DFT results

PBEsol gives AlGaPAs [Cm, No. 8] a volume of 21.5 Å³ per atom.
When MnSiN2 (Pna21) is measured, the volume is 10.89 Å³/atom (diffraction). PBEsol gives MnSiN2 (manganese silicon nitride) [Pna21, No. 33] a volume of 10.4 Å³ per atom.